Simulation summary

According to r²SCAN+SOC, Rh2Ta [P63/mmc, no. 194] has a calculated energy gap of 0.00 eV. According to TPSS, MgZnO2 [P-3m1] (at 20 GPa) has a calculated energy gap of 2.45 eV. In experiments on Mg0.5Zn0.5O (alloy), the band gap is 4.5 eV (film, metastable solid solution). According to mBJ, In2NaI3 [Immm, no. 71] has a calculated energy gap of 2.15 eV. At the r²SCAN level, VInO4 [Cmcm, no. 63] shows a calculated energy gap of 3.60 eV. At the r²SCANh level, K2SnH6 [P-3m1] shows a calculated energy gap of 2.00 eV. According to r²SCAN+D3(BJ)-ATM, InNaCs2H6 [Fm-3m, no. 225] (at 4.5 GPa) has a calculated energy gap of 2.03 eV. At the RS-DDH level, LT-PtTiGe (+1.6% biaxial strain in the (001) plane) shows a calculated energy gap of 1.14 eV. According to HSE06, Na2K3RbAs2 [P3m1, no. 156] (-3% uniaxial strain along [11-20]) has a calculated energy gap of 0.65 eV. According to LDA, fluorite-type CoSi2 [Fm-3m] (-1% uniaxial strain along [111]) has a calculated energy gap of 0.00 eV. According to LDA, Al2In2P3As [P3m1, no. 156] has a calculated energy gap of 0.80 eV. According to HSE06, Ca2NbO3 [C2/m] (remark: doubtful: a missing or small moment may come from starting with too little spin, or none) has a calculated energy gap of 0.00 eV. At the GGA-PBEsol level, Ba3Lu4O9 [R3] (+1.2% biaxial strain in the (10-10) plane) shows a calculated energy gap of 3.39 eV. As measured, unstrained Ba3Lu4O9 (R3) has a band gap of 5.64 eV (powder, diffuse reflectance). According to HISS, RuHf2N3 [I4/mmm, no. 139] has a calculated energy gap of 0.00 eV. According to HSE06, MgCu2In2S5 [Cm] has a calculated energy gap of 1.30 eV. At the HSE06 level, Nb3Sb [Pm-3n] shows a calculated energy gap of 0.00 eV. In the lab, it shows a band gap of 0 eV (a metal, no gap). According to GGA-PBEsol, TaNbSi2C4 [P3m1, no. 156] (-2.4% uniaxial strain along [11-20]) has a calculated energy gap of 0.00 eV. According to B1WC, GaCl [Cmcm, no. 63] (+0.8% uniaxial strain along [001]) has a calculated energy gap of 0.97 eV. At the HSE06 level, Hg3ZnTe4 [Amm2, no. 38] shows a calculated energy gap of 0.38 eV. According to HISS+SOC, Al4AuCu3 [P4/mmm, no. 123] (on the lattice of Rh3AuAl4) has a calculated energy gap of 0.00 eV. According to HSE06, Al3Zn3Sb2AsSe3 [Cm, no. 8] has a calculated energy gap of 1.41 eV. According to evGW0@r²SCAN, SiC [Imm2, no. 44] (-0.8% biaxial strain in the (100) plane) has a calculated energy gap of 1.28 eV. Measurements on unstrained SiC (6H, P63mc) find a band gap of 3.02 eV (298 K). At the HSE03 level, In2Ga2N3As [P3m1] shows a calculated energy gap of 0.00 eV. At the HSE06+D3(BJ) level, Zr2TiHfS2Se6 [P1, no. 1] shows a calculated energy gap of 0.91 eV. At the HSE06 level, PbAgSeI [R3m, no. 160] (on the lattice of NaPbSeI) shows a calculated energy gap of 1.99 eV. According to GGA-PBEsol, zinc-blende BP [F-43m] (-2.4% uniaxial strain along [001], other dimensions held) has a calculated energy gap of 0.71 eV. In the lab, unstrained BP (F-43m) shows a band gap of 2.0 eV (300 K). According to rVV10, Mo2Ti2S5Te3 [P3m1, no. 156] has a calculated energy gap of 0.00 eV. At the HISS level, BiLaSr2O6 [R-3, no. 148] (on the lattice of Ca2LaBiO6) shows a calculated energy gap of 5.09 eV. According to LDA, AlB2N3 [Cm, no. 8] (-1% biaxial strain in the (001) plane) has a calculated energy gap of 2.65 eV. At the GW (G₀W₀@r²SCAN) level, GaAl2InAs2Sb2 [Pm, no. 6] (-0.75% biaxial strain in the (010) plane) shows a calculated energy gap of 0.90 eV. At the HSE06 level, PdAgAu6 [Cmmm, no. 65] shows a calculated energy gap of 0.00 eV. According to r²SCAN50, ScLaNa2SeS3 [Pm, no. 6] (+2% biaxial strain in the (010) plane, other dimensions held) has a calculated energy gap of 5.39 eV. At the BLYP level, CdSr2BaTe4 [Cmmm, no. 65] shows a calculated energy gap of 0.78 eV.